{"compound": "Ti3N", "space_group": "P6322", "method": "BEEF-vdW", "density of states within about 0.2 eV of the Fermi level [states/eV per atom]": 0.624}
{"compound": "GaAl3SbAs3", "space_group": "R3m", "method": "DFT (r2SCAN)", "density [g/cm³]": 4.242, "mean distance to the nearest neighbour [Å]": 2.479, "lattice constant a [Å]": 4.096, "lattice constant c [Å]": 40.18, "mean distance from the Sb site to its 4 nearest neighbours [Å]": 2.594}
{"compound": "LiAgAl2Te3Se", "space_group": "Cm", "method": "hybrid DFT (HSE06)", "formation energy [eV per atom]": -0.73}
{"compound": "AlBN2", "space_group": "Pmn21", "system": "P = 4 GPa", "method": "PET-OMat-S (machine-learned potential)", "volume [Å³ per atom]": 8.0}
{"compound": "CrCuTe4", "space_group": "P2/m", "system": "(100) plane strained biaxially by -1.5%", "method": "HSEsol", "magnetic moment [μB per atom]": 0.50}
{"compound": "Cs4PdPtH4", "space_group": "Cmmm", "method": "hybrid DFT (HSE06)", "calculated band gap [eV]": 1.89}
{"compound": "Pb3O4", "space_group": "Pbam", "method": "DFT-PBEsol", "remark": "without LO-TO splitting", "highest zone-center phonon [cm⁻¹]": 494, "experimental value": "Pb3O4 (minium, P42/mbc): highest zone-centre phonon 548 cm⁻¹ (powder, 295 K, micro-Raman)"}
{"compound": "BaAgI2Br", "space_group": "C2", "method": "HISS", "remark": "doubtful: it includes the strain energy of another functional's geometry", "energy of mixing from BaAgI3 and BaAgBr3 in the C2/m structure [meV/atom]": 12.81}
{"compound": "β-HgS", "space_group": "F-43m", "system": "(001) plane strained biaxially by +1%", "method": "LDA+SOC", "energy relative to the unstrained cell [meV/atom]": 0.641, "mean in-plane stress, positive in tension [GPa]": 0.430}
{"compound": "Ta2TiCo9", "space_group": "P-3m1", "method": "EAM (force field)", "volume [Å³ per atom]": 12.5}
{"compound": "VTiSi", "space_group": "I4/mmm", "method": "DFT (LDA)", "density of states within about 0.2 eV of the Fermi level [states/eV per atom]": 0.874}
{"compound": "SrAu2PdGe", "space_group": "Imm2", "method": "DFT (r2SCAN)", "volume [Å³ per atom]": 21.1}